Simulation summary

Crystal	Symmetry	Case	measured	Functional	Remark	Result
InSiTe3	-	2D sheet	-	DFT (r2SCAN)	-	conduction band minimum below the vacuum level 4.4 eV
CrIrNi	P21/m	(010) surface, 8.3 Å film	-	DFT (PBEsol)	-	workfunction 5.3 eV
monoclinic ZrHfO	P2_1/c, No. 14	titanium incorporated on the zirconium sublattice, 1 in 8	-	DFT (r2SCAN)	-	a-axis lattice constant 5.527 angstrom; b lattice parameter 5.134 angstrom; c-axis lattice parameter 6.490 angstrom; average of the 3 shortest interatomic distances from the doping site 2.228 angstrom; volumetric strain based on volume per atom -1.419 %
Ta3V3FeIr	R3	-	-	DFT (r2SCAN)	-	ΔEf -0.2 eV per atom
Ba2Mg3Pt2	C2/m	(110) surface, 8.0 Å film	-	DFT (r2SCAN)	-	average nearest-neighbor distance ⟨dNN⟩ 2.752 angstrom; slab thickness between the outermost nuclei 7.233 angstrom; shortest interatomic contact 2.618 angstrom
RbBeI3	C2/m	neutral Rb vacancy, 30-atom cell, from the pure elements	-	MACE-MPA-0 (machine-learned potential)	-	defect formation enthalpy ΔHf 3.2 eV
tetragonal YLa2MgO	P4/mmm, No. 123	-	-	DFT (r2SCAN)	-	density of states within about 0.4 eV of the Fermi energy 0.804 states/eV per atom
trigonal AlAu	P-31m, No. 162	tin incorporated on the aluminum sublattice, 1 in 18	-	HSE03	-	density of states within about 0.4 eV of the Fermi energy 0.172 states/eV per atom
orthorhombic Sn3PbSe4	Cmmm, No. 65	neutral lead-site vacancy, 32-atom cell, from the pure elements	-	DFT (PBEsol)	-	defect formation enthalpy ΔHf 1.3 eV
W3Nb4	-	(0001)-oriented film, about 13 Å thick ({111} on the underlying cubic axes), with Mo for the outermost W	-	DFT (r2SCAN)	doubtful	density of states within about 0.2 eV of the Fermi energy 0.798 states/eV per atom
monoclinic AgRbS3	C2/c, No. 15	(001)-oriented surface, 14.0 Å film	-	hybrid DFT (HSE06)	-	average nearest-neighbor distance ⟨dNN⟩ 2.386 angstrom; slab thickness between the outermost nuclei 13.39 angstrom; shortest interatomic contact 2.070 angstrom
alpha-PbO2-type SnO2	-	calcium incorporated on the tin sublattice, 1 in 8	SnO2 (Pbcn): band gap 3.74 eV (film, optical transmission)	hybrid DFT (HSE06)	-	computed largest energy gap near the Fermi level 1.646 eV; computed energy gap between occupied and unoccupied states 1.176 eV; total magnetic moment per cell 2 μ_B; largest atomic spin magnetic moment 0.702 μ_B
triclinic AuCuNiPt3Co2	P-1, No. 2	-	-	MACE-MPA-0 (machine-learned potential)	-	transverse sound velocity vt of the polycrystalline aggregate 2.116 km/s; Debye temperature from elastic wave velocities 294.0 K
trigonal Sc2YS3	P-3m1, No. 164	-	-	DFT-LDA	doubtful: it includes the strain energy of another functional's geometry	ΔEf -2.2 eV per atom
tetragonal GaP	P4_2/mnm, No. 136	(001)-oriented surface, 7.7 Å film	GaP (cubic, F-43m): electron affinity 4 eV	DFT (PBEsol)	-	conduction band minimum below the vacuum level 4.1 eV
tetragonal Ni3Pt2Fe3Mn2	P4mm, No. 99	(110)-oriented surface, 7.3 Å film	-	DFT (r2SCAN)	not the ground state	magnetic moment 2.1 Bohr magnetons per atom
monoclinic Al2GaIn4As7	Cm, No. 8	neutral arsenic-site vacancy (site 4 of 7), 42-atom cell	-	r²SCAN+D3(BJ)-ATM	doubtful	total magnetic moment per cell 0.250 μ_B; largest atomic spin magnetic moment 0.032 μ_B
trigonal Hg3Cd3S4Te2	P3m1, No. 156	iodine incorporated on the tellurium sublattice (site 1 of 2), 1 in 6	-	DFT (r2SCAN)	doubtful	substitution energy E_sub -0.1 eV
monoclinic BaH4O2Br2	C2/c, No. 15	(001)-oriented surface, 11.4 Å film	-	r²SCAN+D3(BJ)-ATM	-	surface energy per unit area 0.3 J m-2
SnSe	P21/m	sheet, 4 layers	-	rVV10	doubtful: the cells may differ in a second way, such as a distortion that only some of them made, so their differences needn't come from the stated change	electron effective mass m* 0.12 m₀
orthorhombic NaHSe	Ama2, No. 40	phosphorus incorporated on the selenium sublattice, 1 in 16	-	DFT (PBEsol)	-	total magnetic moment per cell 1 μ_B
In2PBi	I-42d	neutral P vacancy, 32-atom cell, from the pure elements	-	hybrid DFT (HSE06)	doubtful: it includes the strain energy of another functional's geometry	defect formation enthalpy ΔHf 2.5 eV
orthorhombic IrBaAs2	Cmcm, No. 63	(001)-oriented surface, 9.0 Å film	-	DFT (r2SCAN)	-	density of states within about 0.2 eV of the Fermi energy 0.567 states/eV per atom
monoclinic Co3IrTe8	C2/m, No. 12	2D sheet, 2 layers	-	r²SCAN+rVV10	-	density of states within about 0.2 eV of the Fermi energy 0.461 states/eV per atom